{"compound": "rhombohedral SiO2", "space_group": "R32, no. 155", "system": "pressurized to 20 GPa", "experiment": "SiO2 (P3221) at ambient pressure: volume = 12.56 Å³/atom (298 K, diffraction)", "method": "OFR2", "cell volume per atom [A^3/atom]": 12}